Calculated properties

PBE predicts that a sheet of MnP2SnSe4S2 has a largest single-site spin moment (m_max) of 3.999 μ_B.

PBEsol predicts that a tantalum substitutional on hafnium (TaHf) (site 2 of 2) in Hf3ZrO8 in P-4m2 (1 in every 12 substituted) (remark: doubtful) has a largest single-site spin moment (m_max) of 0.320 μ_B.

r2SCAN predicts that the NiFe(1 0 0) surface in C2/m (4.1 Å thick) (remark: doubtful: differences from other cells or methods may come from unequal k-meshes, smearings or other settings) has a largest single-site spin moment (m_max) of 3.026 μ_B.

LDA gives a neutral tungsten interstitial (W_i) in alpha-tungsten trioxide in P4/nmm (32-atom host supercell) a largest single-site spin moment (m_max) of 1.824 μ_B.

HSE06 gives sidorenkite (Na3MnCPO7) a largest single-site spin moment (m_max) of 4.600 μ_B.

LDA+U gives GeCr2SiTe6 in R3 a largest single-site spin moment (m_max) of 3.487 μ_B.

HSE06 predicts that a 2D slab of rhombohedral chromium(III) chloride in R-3 (1-layer slab) has a largest single-site spin moment (m_max) of 3.005 μ_B.

PBEsol gives a neutral sodium monovacancy (VNa) (site 1 of 2) in low-temperature Na2Ti3Cl8 (26-atom host supercell) a largest single-site spin moment (m_max) of 0.139 μ_B.

r2SCAN gives HfTi2VO8 in P2/m a largest single-site spin moment (m_max) of 1.003 μ_B.

r2SCAN predicts that a nitrogen substitutional on oxygen (NO) in alumina (Al2O3) in R-3 (1 in every 24 substituted) (remark: doubtful) has a largest single-site spin moment (m_max) of 0.543 μ_B.

PBEsol predicts that VMnO3 in R32 has a largest single-site spin moment (m_max) of 4.008 μ_B.

WC gives a 2D slab of CdMnBr4 a largest single-site spin moment (m_max) of 4.354 μ_B.

PBE0 predicts that MgMnTe2 in P-4m2 has a largest single-site spin moment (m_max) of 4.471 μ_B.

PBE gives a nitrogen substitutional on oxygen (NO) in rutile-type silica (doped with 12.5% nitrogen) (remark: doubtful) a largest single-site spin moment (m_max) of 0.297 μ_B.

PBEsol predicts that a neutral indium monovacancy (VIn) in ScIn2Al3N6 in P31m (36-atom host supercell) (remark: doubtful) has a largest single-site spin moment (m_max) of 0.463 μ_B.

PBE gives a 2D slab of CrAlO2Cl2 in Pmm2 (1-layer slab) a largest single-site spin moment (m_max) of 3.058 μ_B.

PBE gives Hf2TiVO8 in Cm a largest single-site spin moment (m_max) of 0.952 μ_B and a ΔH_mix relative to Ti3VO8 (Cm) and Hf3VO8 (Cm) of 18.31 meV atom⁻¹.

PBE predicts that HfZrV2H8 in R-3m (remark: doubtful) has a largest single-site spin moment (m_max) of 1.187 μ_B.

PBEsol predicts that a nitrogen substitutional on oxygen (NO) (site 1 of 3) in PZT 50/50 (Pb2ZrTiO6) in I4mm (doped with 16.7% nitrogen) (remark: doubtful) has a largest single-site spin moment (m_max) of 0.490 μ_B.

r2SCAN gives H4MnO2Cl2 in C2/m (remark: not the ground state) a largest single-site spin moment (m_max) of 4.554 μ_B.

r2SCAN predicts that a neutral copper interstitial (Cu_i) in ScAlN2 in P3m1 (36-atom host supercell) has a largest single-site spin moment (m_max) of 0.056 μ_B.

PBE gives the (11-20) surface of copper chromium diselenide (CuCrSe2) in R3m (7.3 Å thick) a largest single-site spin moment (m_max) of 3.466 μ_B.

PBEsol predicts that the CeFeSi(1 0 0) surface in P4/nmm (10.0 Å thick) has a largest single-site spin moment (m_max) of 0.000 μ_B.

PBEsol+U gives BaFeF4 in Cmc21 a largest single-site spin moment (m_max) of 3.719 μ_B. In experiments on it, the ordered moment is 4.1 μB (for Fe, 4.2 K).

PW91 gives the VSnO4(1 0 0) surface in Cmmm (6.5 Å thick) a largest single-site spin moment (m_max) of 1.036 μ_B.

PBE predicts that Cd2Mn3O8 in P6_3mc has a largest single-site spin moment (m_max) of 2.453 μ_B.

PBE gives the (110) surface of CoAuZn2 in P4/mmm (4.4 Å film) a largest single-site spin moment (m_max) of 1.500 μ_B.

r2SCAN predicts that Cd substituting for In in a sheet of InGaSe2 (1 in 9) has a largest single-site spin moment (m_max) of 0.094 μ_B.

PBEsol gives BaCuF4 in Cmc2_1 a largest single-site spin moment (m_max) of 0.720 μ_B.

PBEsol predicts that In4Sc4Cd4O15N in R3m has a largest single-site spin moment (m_max) of 0.543 μ_B.

PBEsol+D3 gives a neutral nitrogen monovacancy (VN) (site 4 of 6) in InGa3Al2N6 in P3m1 (36-atom host supercell) a largest single-site spin moment (m_max) of 0.157 μ_B.

HSEsol gives rocksalt cerium arsenide a largest single-site spin moment (m_max) of 0.971 μ_B. Measurements on CeAs (Fm-3m) find an ordered moment of 0.85 μB (for Ce).